Computed values

| compound | space group | case | theory | remark | result | measured |
|---|---|---|---|---|---|---|
| MoSSe | P-6m2 | neutral Se-on-Mo antisite defect (next to 6 Se), supercell size: 24 atoms, reference: pure elements | DFT (LDA) | doubtful: it includes the strain energy of another functional's geometry | E_f 5.3 eV | - |
| tetragonal zirconium(IV) oxide | - | (100) face, 10.8 Å thick film | DFT-PBEsol | - | γ_surf 1.2 J/m^2 | ZrO2 (tetragonal, P42/nmc): mean surface energy = 0.9 J/m² (powder, nanostructure, surface enthalpy, nanocrystalline, area from XRD crystallite size, oxide melt solution calorimetry) |
| strontianite (strontium carbonate) | - | - | PBE+D3 | - | mean atomic volume 13 Å^3/atom | volume = 12.95 Å³/atom (diffraction) |
| CdIn2SeS3 | P1 | - | rSCAN | - | electron effective mass m* 0.20 m0 | - |
| K2Mg2SbAs | Imma | - | DFT-PBEsol | - | crystal density 3.084 g/cm^3; avg. NN distance r_NN 3.011 Å; a 6.573 Å; length of lattice vector b 6.616 Å; c lattice constant 16.02 Å; average distance d_avg from As to the 4 nearest atoms 2.721 Å | - |
| KBiS2 (potassium bismuth disulfide) | - | thin (11-20)-oriented layer, thickness: approx. 10 Å | DFT-PBEsol | - | E_vac − E_VBM 4.4 eV | - |
| NaGe3P3 | Pmc21 | As substituting for P (site 1 of 3), 1 of 12 replaced | HSE06@PBE | - | computed maximum bandgap in the neighbourhood of the Fermi energy 1.672 eV; computed highest occupied to lowest unoccupied eigenvalue gap 1.672 eV | undoped NaGe3P3 (Pmc21): band gap = 2.06 eV (powder, diffuse reflectance) |
| Pt4GeSi3 | Pm | neutral C interstitial, 32-atom cell | DFT-PBE | - | density of states N(E) averaged over approximately E_F ± 0.4 eV 0.246 states/eV per atom | - |
| Ge5SiN8 | R-3m | Bi substituting for Ge (4-fold site), 1 of 10 replaced | DFT-PBEsol | - | energy of substitution 4.3 eV | - |
| Mg3Zn3Te5Se | P31m | - | AM05 | - | E_f -0.6 eV/atom | - |
| MoP (molybdenum monophosphide) | P63/mmc | (10-10) face, 8.3 Å thick film | PW91 | doubtful: it includes the strain energy of another functional's geometry | γ_surf 1.4 J/m^2 | - |
| Cd3Se2Te | P3m1 | Bi substituting for Te, 1 of 4 replaced | DFT-PBE | doubtful: the moment doesn't fit the electron count, so bands are partly filled on this k-mesh | total magnetic moment per cell 0.667 μB; largest atomic spin magnetic moment 0.186 μB | - |
| FeCo3Ni4B4 | Amm2 | - | PET-OMat-S (machine-learned potential) | - | transverse wave speed c_T in a polycrystalline solid 3.684 km s⁻¹; elastic-constant Debye temperature T_D 596.5 K | - |
| TaNbAsP | Imm2 | - | DFT-PBE | - | lowest zone-center optical phonon frequency (negative if imaginary) 133.3 cm^-1 | - |
| AgSn2 | I4/mmm | - | DFT-PBEsol | - | density of states N(E) averaged over approximately E_F ± 0.2 eV 0.389 states/eV per atom | - |
| LiCa2Mg | Fm-3m | (110) face, 5.6 Å thick film | DFT-PBE | - | density of states N(E) averaged over approximately E_F ± 0.2 eV 1.161 states/eV per atom | - |
| FeSi-type chromium monosilicide | - | (001) face, 6.8 Å thick film | DFT-PBE | doubtful: it includes the strain energy of another functional's geometry | γ_surf 2.2 J/m^2 | - |
| tetradymite-type Bi2SeTe2 | R-3m | - | MACE-MPA-0+D3(BJ) (machine-learned potential) | - | mean atomic volume 32 Å^3/atom | - |
| Zr3CN | R-3 | (0001) face, 5.3 Å thick film | DFT-PBEsol | - | density of states N(E) averaged over approximately E_F ± 0.2 eV 0.777 states/eV per atom | - |
| MgCuO2 | I41/amd | (001) face, 6.8 Å thick film | DFT (LDA) | - | γ_surf 0.6 J/m^2 | - |
| alpha-germanium(II) selenide | Pnma | Al substituting for Ge, 25% Al substitution | rev-vdW-DF2 | - | average distance from the impurity site to the 3 nearest atoms 2.493 Å; relative change in mean atomic volume -0.253 % | - |
| Al5InP4As2 | Cm | - | PET-MAD-S 1.6+D3(BJ) (machine-learned potential) | - | mean atomic volume 22 Å^3/atom | - |
| double perovskite MgLa2TiO6 | - | (010) face, 8.4 Å thick film | DFT-PBEsol | - | CBM depth below vacuum 2.8 eV | - |
| PbFCl-type zirconium oxide sulfide | - | (100) face, 5.4 Å thick film | DFT-PBE | - | CBM depth below vacuum 4.0 eV | - |
| LaYO3 (lanthanum yttriate) | P-3m1 | - | HSE06@PBE | - | computed minimum direct band gap 5.718 eV | - |
| BaSrGaVO6 | F-43m | - | TPSS | doubtful: it includes the strain energy of another functional's geometry | E_f -2.5 eV/atom | - |
| ScAlN2 | P3m1 | (11-20) face, 8.3 Å thick film | DFT-PBE | - | γ_surf 1.4 J/m^2 | - |
| MoNbAs2 | P-3m1 | - | DFT-PBEsol | - | mean atomic volume 16 Å^3/atom | - |
| gray tin (elemental tin) | - | (110) face, 9.4 Å slab, dangling bonds saturated with H | DFT-PBE | - | CBM depth below vacuum 4.3 eV | - |
| RuFe2Ni | P4/mmm | - | DFT-PBEsol | - | mean atomic volume 12 Å^3/atom | - |
| Be2LaYO5 | Cc | - | SevenNet-l3i5 (machine-learned potential) | - | mean atomic volume 11 Å^3/atom | - |
| Heusler Ni2MnSn | Fm-3m | - | DFT-PBEsol | - | a 5.959 Å; crystal density 9.133 g/cm^3; avg. NN distance r_NN 2.581 Å; minimum atomic pair distance r_min 2.581 Å | a = 6.05 Å (L2_1 Heusler) |